Computed values

HfPbO₄ (space group Pmmm, No. 47); r2SCAN meta-GGA; volume 13.2 Å³ per atom
Ga₂AlNP₂ (space group Imm2, No. 44); r2SCAN meta-GGA; longest distance from N to its first shell of neighbours 2.100 Å
TaMoPtNi (space group Pmmm); WC; density of states within about 0.2 eV of the Fermi level 0.772 states/eV per atom; mean Fermi velocity 3.761 10⁵ m/s
Ga3Al2Bi5 (space group I-4m2); vdW-DF2; density of states within about 0.2 eV of the Fermi level 0.155 states/eV per atom
BeZn₃Se₃Te (space group R3m, No. 160); r2SCAN meta-GGA; lowest optical phonon at the zone centre (negative if imaginary) 42.23 cm⁻¹
CaLaGaSi (space group Amm2, No. 38); HSE06 hybrid DFT; density of states within about 0.4 eV of the Fermi level 0.365 states/eV per atom
CdHg₂S₂Se (space group R3m, No. 160); BEEF-vdW; lowest optical phonon at the zone centre (negative if imaginary) 19.84 cm⁻¹
Hf₃WC₄ (space group Pm3̄m, No. 221); HSE06 hybrid DFT; calculated band gap 0.00 eV
Co₅Ni (space group P4/mmm, No. 123); r²SCAN-L (remark: doubtful: it includes the strain energy of another functional's geometry); formation energy 0.01 eV per atom
AgTlSnF6 (space group P312); r2SCAN meta-GGA; mean electron effective mass 0.66 electron masses
NiLuZn (space group P-62m); DFT (PBEsol); bulk modulus 107 GPa
Al₅PAs₃Sb (space group Imm2, No. 44); DFT (PBEsol); volume 23.5 Å³ per atom
NbCrN (space group P4/nmm); optB88-vdW; density of states within about 0.2 eV of the Fermi level 0.402 states/eV per atom
CaGa₂SiN₄ (space group I4̄2m, No. 121); r2SCAN meta-GGA; calculated band gap 2.22 eV
BaCdAu2Zn (space group F222); vdW-DF-cx (remark: doubtful); density of states within about 0.4 eV of the Fermi level 0.459 states/eV per atom
Zr₂TiCo₆Ge₃ (space group Immm, No. 71); DFT (PBEsol); formation energy -0.50 eV per atom
Cd₂Al₂S₂Se₃ (space group P3̄m1, No. 164); HSE06+D3; calculated smallest direct gap 1.616 eV
Li₂TeI₆ (space group P3̄1m, No. 162); HSE06+D3 (remark: without LO-TO splitting); highest zone-center phonon frequency 241 cm⁻¹
Ba3SrPt2I2 (space group Pm); DFT (PBEsol); volume 34.2 Å³ per atom
HgZnS₂ (space group Pna2₁, No. 33), +1% (001) biaxial strain; HSE06 hybrid DFT; volume 23.0 Å³ per atom
K₄Na₂Li₂Te₃Se (space group Fmm2, No. 42); r2SCAN meta-GGA; mean electronic relative permittivity 3.885; long-wavelength refractive index (mean over directions) 1.971
NbV₂N (space group C2/m, No. 12); r2SCAN meta-GGA; mean distance from the Nb site to its 2 nearest neighbours 2.218 Å
SrPd₂P₄ (space group I4/mmm, No. 139); HSE06 hybrid DFT (remark: doubtful: it includes the strain energy of another functional's geometry); formation energy -0.74 eV per atom
4H-SnS₂, under an applied pressure of 4 GPa; rev-vdW-DF2 (remark: without LO-TO splitting); highest zone-center phonon frequency 356 cm⁻¹ [observed: SnS2 (P-3m1) at ambient pressure: highest zone-centre phonon = 339 cm⁻¹ (single crystal, room-temperature far-infrared reflectivity)]
K2SCl6 (space group C2/m); DFT (PBEsol) (remark: doubtful); hole mass (harmonic mean over directions) 1.860 m_e
layered hexagonal MgMoN₂, +4.5% (101̄0) biaxial strain; HSE06 hybrid DFT; calculated band gap 1.32 eV
YSbO₄ (space group I4₁/a, No. 88); HISS (remark: doubtful: the cell is unstable against strain in DFT); shear modulus (Hill average) 54.71 GPa; Young's modulus (Hill average) 146.6 GPa; elastic constant C11 287.0 GPa; elastic constant C12 131.9 GPa; elastic constant C13 78.93 GPa; elastic constant C33 235.6 GPa
Hf₂SnPtS₈ (space group C2/m, No. 12); MACE-MPA-0 (machine-learned potential); shear modulus (Hill average) 23.11 GPa; Young's modulus (Hill average) 59.03 GPa; Poisson's ratio (Hill average) 0.277; longitudinal speed of sound in a polycrystal 3.643 km/s; transverse speed of sound in a polycrystal 2.023 km/s; elastic Debye temperature 236.8 K
LiO (space group P4₂/mnm, No. 136); r2SCAN meta-GGA; lattice constant a 4.728 Å; lattice constant c 3.437 Å; density 1.983 g/cm³; mean distance to the nearest neighbour 1.708 Å; shortest distance from O to its first shell of neighbours 1.510 Å; longest distance from O to its first shell of neighbours 1.510 Å [observed: LiO (P63/mmc): density = 2.31 g/cm³]
BaP3 (space group P21/c); DFT-LDA (remark: doubtful: it includes the strain energy of another functional's geometry); formation energy -0.71 eV per atom
MgCd3 (space group Pm-3m), on the lattice of MgIn3; WC; calculated band gap 0.00 eV [observed: unstrained MgCd3 (DO_19, P63/mmc): band gap = 0 eV (a metal, no gap)]
LiAlI₄ (space group I4̄, No. 82), -1% (100) biaxial strain; DFT (PBEsol); lowest optical phonon at the zone centre (negative if imaginary) 28.15 cm⁻¹